Simulation summary

Ca₁₂RuV₇O₃₂ (space group No. 1) by PBE0 => calculated band gap 3.05 eV
Mg₂SeS (space group No. 115) by an optimally tuned hybrid with spin-orbit coupling => calculated band gap 4.90 eV
Mg₈Ga₁₆Si₇CAs₃₂ (space group No. 121) by r2SCANh => calculated band gap 1.57 eV
CdIn4Sb4Se (space group Cm) by HSE06+D3 => calculated band gap 0.66 eV
γ-Ca₂SiO₄ (space group No. 62) by DD-RSH-CAM => calculated band gap 8.17 eV
Mn₃As (space group No. 63) by r2SCAN => calculated band gap 0.00 eV
Ba₃ZnNb₂O₉ (space group No. 164) by DD-r2SCANH with spin-orbit coupling => calculated band gap 5.08 eV
Ho₃GaS₆ (space group No. 36) by DD-r2SCANH (remark: 4f levels left out) => calculated band gap 3.48 eV; vs observed: band gap = 3.03 eV (powder, optical absorption edge)
La₃₆W₅O₆₆(SO₆) (space group No. 2) by r2SCAN => calculated band gap 3.06 eV
MgBr2 (space group R-3m) by HSE06 => calculated band gap 5.60 eV; vs observed: MgBr2 (P-3m1): band gap = 8.2 eV
Ag₂CuPTe₄ (space group No. 82) by HSE06 with spin-orbit coupling => calculated band gap 0.33 eV
Ti2InN (space group P63/mmc) by HSE06 => calculated band gap 0.00 eV; vs observed: band gap = 0 eV (Cr2AlC type, a metal, no gap)